derived from AMSET without the carriers' screening of phonons (r2SCAN's bands fitted to HSE06's, with spin-orbit coupling), and from the phonons' Boltzmann equation (r2SCAN+rVV10) gives ordered KTe0.5Se1.5 (space group P21/c, No. 14) a maximum p-type thermoelectric figure of merit at 600 K (κ_L scaled from 300 K) of 0.0342. r²SCAN predicts that ScVO2(SO3)2 (space group P21/c, No. 14) has a largest principal value of the r2SCAN BTE lattice thermal conductivity tensor at 300 K of 2.21 W m-1 K-1. HSE gives Al2(CN2)3 (space group R-3c, No. 167) a lattice contribution to the a-axis thermal conductivity at 300 K (HSE06 + BTE) of 11.71 W m-1 K-1, a HSE06 phonon thermal conductivity in the b direction at 300 K from Boltzmann transport theory of 11.71 W m-1 K-1, a lattice thermal conductivity along the c axis at 300 K (BTE, HSE06) of 17.02 W m-1 K-1, a Λ_50 at 300 K (phonon BTE, HSE06) of 27.7 nm, a κ_L,avg (300 K, isotopically pure, BTE, HSE06) of 13.49 W m-1 K-1 and a relative weight of the four-phonon channel in the scattering of phonons that carry heat, from HSE06-based Boltzmann transport at 300 K of 14.2 %. r²SCAN predicts that the ErZn2(011) surface (space group Imma, No. 74) has a surface energy of 1.15 J/m2. Boltzmann equation in r2SCAN gives copper aluminum telluride (space group I-42d, No. 122) a ratio of coherence conductivity κ_c to total lattice thermal conductivity κ_L at 300 K (BTE with the r2SCAN functional) of 1.12 %, a max/min LTC anisotropy at 300 K (DFT-r2SCAN + BTE) of 1.01, a lattice contribution to the thermal conductivity along the least conducting axis at 300 K, calculated by solving the BTE with the r²SCAN functional of 9.79 W m-1 K-1, a ⟨Γ/ω⟩ (phonon BTE, r2SCAN, 300 K) of 1.09 %, an average κ_L at 300 K (BTE, r2SCAN) of 9.88 W m-1 K-1 and a direction-averaged κ_L (r2SCAN, 300 K, 20 nm grains) of 2.11 W m-1 K-1. Experimentally, CuAlTe2 (I-42d) has a thermal conductivity of 0.0325 W/(cm K) (chalcopyrite). derived from AMSET without the carriers' screening of phonons (r2SCAN's bands fitted to HSE06's, with spin-orbit coupling), and from the phonons' Boltzmann equation (r2SCAN) gives ZnBeSe2 (space group I-42d, No. 122) a maximum p-type thermoelectric figure of merit at 900 K (κ_L scaled from 300 K) of 0.226. r²SCAN predicts that the (102) surface of TaW7 (space group P4/mmm) has a surface energy of 3.72 J/m2. r²SCAN gives YAu3Ga2 (space group Pnma, No. 62) a calculated band gap of 0.00 eV. r²SCAN predicts that the (10-17) surface of CaCu4P2 (space group R-3m) has a workfunction of 4.23 eV. r²SCAN predicts that Cd6MnO8 (space group Fm-3m, No. 225) has a formation energy from the elements of -1.41 eV atom⁻¹. r²SCAN gives Cu3Au-type Pd3Pb an atomic volume of 16.9 A^3/atom. When it is measured, the volume is 16.16 Å³/atom (diffraction). harmonic phonons (r2SCAN, with PBEsol's Born charges) predicts that gadolinium scandate (space group P63cm, No. 185) has a lowest zone-centre optical mode frequency calculated with r2SCAN (negative if imaginary) of 72 cm^-1, a r2SCAN maximum zone-center phonon frequency without the nonanalytic correction of 701 cm^-1, a r2SCAN frequency of the softest cell-doubling mode (imaginary shown as negative) of 48 cm^-1, a r2SCAN most negative phonon frequency (0 if no imaginary modes) of 0 cm^-1, a max. phonon freq. (r2SCAN) of 704 cm^-1 and a mode-averaged phonon frequency ω_avg from the r2SCAN meta-GGA of 331 cm^-1. As measured, GdScO3 (Pnma) has a highest zone-centre phonon of 669 cm⁻¹ (single crystal, polarized Raman scattering at room temperature). a fit to the RPA's screening (on r2SCAN's bands) predicts that Li2Tl2GeTe4 (space group C222, No. 21) has a range-separation parameter of 1.11 Å⁻¹. r2SCAN, of the electrons alone, at long wavelengths gives YInSe3 (space group R3m, No. 160) an optical birefringence of 0.010 and a refractive index of 2.632. HSE predicts that Sc2SnTe4 (space group Pnma) has a formation energy from the elements of -1.08 eV atom⁻¹. r²SCAN predicts that the Ti2CO(001) surface (space group I41/amd, No. 141) has a workfunction of 3.22 eV.